Computed values

Formula & Symmetry & Case & Theory & Shear modulus [GPa] & Young's modulus [GPa] & lab value \\
\hline
OsSc$_6$O$_{12}$ & R$\bar{3}$, rhombohedral & - & r2SCAN & 77 & 203 & - \\
BaMgF4 & Cmc21 & - & r2SCAN & 34 & 86 & shear modulus 33.18 GPa (orthorhombic, 293 K, Hill average of single-crystal constants, ultrasonic pulse) \\
monoclinic Y$_2$O$_3$ & C2/m, monoclinic & - & r2SCAN & 69.5 & 181 & Y2O3 (Ia-3): shear modulus 65 GPa, Young's modulus 173 GPa \\
Cs2MgF4 & I4/mmm & - & r2SCAN & 19 & 48 & - \\
Fe$_4$PrB$_4$ & P4$_2$/n, tetragonal & non-spin-polarized & r2SCAN & 142 & 354 & - \\
In2SiTe & I-42d & - & r2SCAN+rVV10 & 22 & 58 & - \\
Na3LaO3 & P-31m & - & r2SCAN & 33 & 85 & - \\
stannite-type InZn$_2$CuSe$_4$ & - & - & r2SCAN & 27 & 70 & - \\